RbLuSbI (R3m), at 4 GPa; HSE06@PBE; computed minimum direct band gap 1.873 eV
AlGaAsSb (P3m1, #156); PBEsol; average volume per atom 25.7 Å³ per atom
C (Fd-3m); PBEsol; computed electronic band gap 4.01 eV [expt.: band gap 5.47 eV (diamond, 300 K)]
Al3Ir2Mn3 (P-6m2, #187); PBEsol; density of states N(E) averaged over approximately E_F ± 0.2 eV 0.581 states/eV per atom; spin polarisation of the electronic states near the Fermi level -32.29 %; highest spin moment of any atom 3.192 μ_B
PbBrI (P3m1), +1.6% biaxial strain in the (0001) plane; rev-vdW-DF2; average volume per atom 39.2 Å³ per atom
ZrHf3O8 (I-42m, #121), +3% biaxial strain in the (100) plane, other dimensions held; PBE; nearest-neighbor distance averaged over all atoms 2.078 angstrom; shortest Zr–neighbor distance in the first coordination shell 2.085 angstrom; distance from Zr to its farthest first-shell neighbor 2.085 angstrom
C54 titanium disilicide (Fddd, #70), +2% biaxial strain in the (001) plane; PBE; average volume per atom 14.7 Å³ per atom [expt.: unstrained TiSi2 (Fddd): volume 14.14 Å³/atom (diffraction)]
CdMgHF3 (Cmcm, #63), +1.5% biaxial strain in the (001) plane; PBEsol; lattice parameter along the a axis 7.031 angstrom; lattice parameter b 6.579 angstrom; lattice parameter c 6.556 angstrom; D_calc 4.266 g cm⁻³; nearest-neighbor distance averaged over all atoms 1.914 angstrom; shortest H–neighbor distance in the first coordination shell 1.793 angstrom
Ba2ZrSnO6 (Fm-3m), at 8 GPa; HSE06@PBE; computed electronic band gap 6.57 eV [expt.: BaZr0.5Sn0.5O3 (alloy, Pm-3m) at ambient pressure: band gap 4.2 eV (UV-vis diffuse reflectance at room temperature)]
body-centered cubic vanadium metal, at 20 GPa; r²SCAN+rVV10; density of states N(E) averaged over approximately E_F ± 0.2 eV 1.494 states/eV per atom; Fermi velocity averaged over the Fermi surface 4.603 10⁵ m/s; orientationally averaged unscreened plasma frequency 9.080 eV; ρ_0λ averaged over transport directions 3.223 10⁻¹⁶ Ω m² [expt.: V (Im-3m) at ambient pressure: plasma energy 4.9 eV (295 K, Drude fit)]
Ag2YTe2F (Cmmm); PBEsol; average volume per atom 25.1 Å³ per atom
Ti2PbBaO6 (I4mm, #107); LDA (remark: doubtful); conduction-band effective mass 0.66 mₑ